{"formula": "wurtzite AlP", "sg": "P63mc", "case": "(10-10) surface, 13.4 Å film", "xc": "DFT (LDA)", "electron affinity (EA) [eV]": 4.14}
{"formula": "rhombohedral ordered In0.5Ga1.5O3", "sg": "R3, no. 146", "case": "Ge substituting for Ga (GeGa) (site 1 of 3), 1-in-12 replacement", "xc": "PBEsol+D3(BJ)", "remark": "doubtful: it includes the strain energy of another functional's geometry", "substitutional energy [eV]": 1.99}
{"formula": "monoclinic HfSnS4 (hafnium tin sulfide)", "sg": "P2/m, no. 10", "case": "2D sheet, 2L", "xc": "HSEsol", "ionization energy [eV]": 7.25}
{"formula": "hexagonal close-packed aluminum(10-10) slab", "case": "19.7 Å thick", "xc": "DFT (PBEsol)", "density of states N(E) averaged over approximately EF ± 0.4 eV [states/eV per atom]": 0.421}
{"formula": "monoclinic In2Al2SeS5", "sg": "C2, no. 5", "xc": "DFT (PBEsol)", "CBM effective mass [m₀]": 0.12}
{"formula": "WSSe", "sg": "Pm", "case": "sheet, 1 layer", "xc": "r2SCAN+D3(BJ)-ATM", "remark": "doubtful", "electron affinity (EA) [eV]": 3.44}
{"formula": "cubic intermetallic NiCu2(111) slab", "sg": "Fm-3m, no. 225", "case": "9.3 Å thick", "xc": "DFT (PBEsol)", "avg. NN distance rNN [Å]": 2.306, "z_max − z_min of the slab's atomic positions [Å]": 7.288, "shortest interatomic distance [Å]": 2.252}
{"formula": "cubic tin(II) fluoride (SnF2)", "sg": "Fm-3m, no. 225", "xc": "DFT (PBE)", "volume per atom [Å³ per atom]": 16.8, "lab value": "SnF2 (P212121): volume = 18.11 Å³/atom (diffraction)"}
{"formula": "monoclinic Bi2Sb2Se3Te3", "sg": "Pm, no. 6", "case": "2D sheet, 2L", "xc": "PBE+D3(BJ)", "remark": "doubtful", "ionization energy [eV]": 5.39}
{"formula": "trigonal B2NP(11-20) slab", "sg": "P3m1, no. 156", "case": "8.6 Å thick", "xc": "HSE06@PBE", "ionization energy [eV]": 5.03}
{"formula": "Ge2TeSe", "sg": "R3m", "case": "(11-20) surface, 8.1 Å film", "xc": "DFT (PBE)", "electron affinity (EA) [eV]": 4.17}
{"formula": "orthorhombic platinum silicide(100) slab", "case": "11.3 Å thick", "xc": "RPBE", "remark": "doubtful: it includes the strain energy of another functional's geometry", "surface formation energy [J m⁻²]": 1.41}